Simulation summary

rhombohedral NaMo6Se8 in R-3 | DFT (PBEsol) | lattice constant a: 9.474 Å | lattice constant c: 11.72 Å | density: 6.728 g/cm³ | mean distance to the nearest neighbour: 2.536 Å | shortest distance from Se to its first shell of neighbours: 2.506 Å | longest distance from Se to its first shell of neighbours: 2.747 Å [experimental value: a = 9.572, c = 11.716 Å (300 K, diffraction)]
tetragonal Zn4ZrP2As2 in P4/mmm | DFT (PBEsol) | lattice constant a: 3.898 Å | lattice constant c: 11.37 Å | density: 5.425 g/cm³ | mean distance to the nearest neighbour: 2.455 Å | shortest distance from Zn to its first shell of neighbours: 2.348 Å | longest distance from Zn to its first shell of neighbours: 2.756 Å
triclinic Li2ZnTiH8 in P-1, at p = 5 GPa | DFT (PBEsol) | lattice constant a: 5.003 Å | lattice constant b: 5.417 Å | lattice constant c: 6.515 Å | density: 2.700 g/cm³ | mean distance to the nearest neighbour: 1.761 Å
tetragonal Cu2ZnZrS4 in I-42m | DFT (PBEsol) | lattice constant a: 5.433 Å | lattice constant c: 10.49 Å | density: 4.417 g/cm³ | mean distance to the nearest neighbour: 2.304 Å | shortest distance from S to its first shell of neighbours: 2.281 Å | longest distance from S to its first shell of neighbours: 2.426 Å
rhombohedral ZrAgTeSe in R3m, at p = 6 GPa | DFT (PBEsol) | lattice constant a: 3.660 Å | lattice constant c: 21.96 Å | density: 7.933 g/cm³ | mean distance to the nearest neighbour: 2.745 Å | shortest distance from Te to its first shell of neighbours: 2.863 Å | longest distance from Te to its first shell of neighbours: 2.892 Å
cubic Gd3Ni6Pb2 in Im-3m | PBE+U | lattice constant a: 9.290 Å
kyanite (Al2SiO5) in P-1 | DFT (PBEsol) | lattice constant a: 5.587 Å | lattice constant b: 7.143 Å | lattice constant c: 7.877 Å | density: 3.636 g/cm³ | mean distance to the nearest neighbour: 1.725 Å | shortest distance from Al to another atom: 1.825 Å [experimental value: a = 7.12, b = 7.848, c = 5.574 Å (single crystal, single-crystal X-ray diffraction, on the paper's own axes), density 3.67 g/cm³ (kyanite, 293 K)]
As2S3, sheet | DFT (PBEsol) | lattice constant a: 5.857 Å | lattice constant b: 8.516 Å | mean distance to the nearest neighbour: 2.270 Å | height between the outermost atoms: 2.552 Å | shortest distance from S to its first shell of neighbours: 2.266 Å | longest distance from S to its first shell of neighbours: 2.292 Å
orthorhombic Rb2Cu2Ti2PN3 in Fmm2 | DFT (PBEsol) | lattice constant a: 7.332 Å | lattice constant b: 7.345 Å | lattice constant c: 13.58 Å | density: 4.238 g/cm³ | mean distance to the nearest neighbour: 2.196 Å
In4TeSeS2, nanosheet | r2SCAN meta-GGA | lattice constant a: 4.040 Å | lattice constant b: 6.951 Å | mean distance to the nearest neighbour: 2.589 Å | height between the outermost atoms: 5.601 Å
monoclinic Sc2GaAl3N6 in Cm, uniaxial strain ∥ [100]: -0.5% | DFT (PBEsol) | lattice constant a: 13.14 Å | lattice constant b: 2.999 Å | lattice constant c: 5.955 Å | density: 4.723 g/cm³ | mean distance to the nearest neighbour: 2.057 Å | shortest distance from Sc to its first shell of neighbours: 2.120 Å
orthorhombic HfZr2TaSi4 in Pmmm | DFT (PBEsol) | lattice constant a: 3.791 Å | lattice constant b: 4.689 Å | lattice constant c: 7.594 Å | density: 8.050 g/cm³ | mean distance to the nearest neighbour: 2.668 Å
CoAu3AgCd3 in P4mm, -0.8% uniaxial strain along [001] | DFT (PBE) | lattice constant a: 4.281 Å | lattice constant c: 7.920 Å | density: 12.53 g/cm³ | mean distance to the nearest neighbour: 2.872 Å | shortest distance from Co to its first shell of neighbours: 2.799 Å | longest distance from Co to its first shell of neighbours: 3.027 Å
theta-alumina, (001)-plane biaxial strain: -2% | DFT (PBEsol) | lattice constant a: 11.57 Å | lattice constant b: 2.863 Å | lattice constant c: 5.708 Å | density: 3.692 g/cm³ | mean distance to the nearest neighbour: 1.781 Å | shortest distance from O to its first shell of neighbours: 1.749 Å [experimental value: Al2O3 (C2/m): a = 11.854, b = 2.904, c = 5.622 Å (neutron powder diffraction, on the paper's own axes); unstrained Al2O3 (θ, C2/m): density 3.56 g/cm³ (293 K)]
Pb2SO5 in C2/m, -2% uniaxial strain along [010] | DFT (PBE) | lattice constant a: 14.09 Å | lattice constant b: 5.691 Å | lattice constant c: 7.223 Å | density: 6.641 g/cm³ | mean distance to the nearest neighbour: 1.809 Å | shortest distance from Pb to its first shell of neighbours: 2.309 Å [experimental value: Pb2SO5 (C2/m): a = 13.746, b = 5.696, c = 7.066 Å (on the paper's own axes); unstrained Pb2SO5 (lanarkite, C2/m): density 6.92 g/cm³ (given as specific gravity)]
orthorhombic KAgCrF6 in Imma | PBE+U | lattice constant a: 7.195 Å | lattice constant b: 7.473 Å | lattice constant c: 10.53 Å